Calculated properties

PET-OMAD-S+D3(BJ) (machine-learned potential) run on AgInCl4 [C2/m], -0.75% (100) biaxial strain finished: E_strain = 0.499 meV atom⁻¹, avg. in-plane stress (+ = tension) = -0.474 GPa
HSEsol run on LiTa3O8 [Pmmn] finished: calculated direct band gap = 4.513 eV
revPBE+D3(BJ) run on Na3K2F5 [R-3m] finished: average electron effective mass = 0.56 m_0
GGA-PBEsol run on Mg2Cd4ZnSe7 [R3m], +3% [0001] uniaxial strain finished: calculated direct band gap = 0.748 eV
RPBE run on Heusler NbRu2Al finished: volume per atom = 15.1 Å³/atom; vs experiment: volume 14.43 Å³/atom (diffraction)
PET-OMat-S (machine-learned potential) run on Sn3Si5 [Pmm2] finished: bulk modulus B = 60 GPa
r²SCAN run on TiVGe4 [F222], +2% [010] uniaxial strain finished: volume per atom = 15.4 Å³/atom
PBE+D3(BJ) run on YLuCl6 [C2], -1% [100] uniaxial strain (remark: without LO-TO splitting) finished: highest-frequency Γ mode without LO–TO splitting = 262 1/cm